Computed values

Compound; Symmetry; experiment; Theory; Theoretical VBM–CBM gap [eV]
CuZn2AlTe4; I-42m; -; DD-RSH-CAM with spin-orbit coupling; 2.41
Sn2WO5; P21/c; -; TASK; 2.72
orthorhombic strontium cerate; -; -; HSEsol; 4.33
cubic magnesium peroxide; -; MgO2 (Pa-3): optical gap 4.41 eV (nanostructure, UV-Vis absorption); HSE; 6.35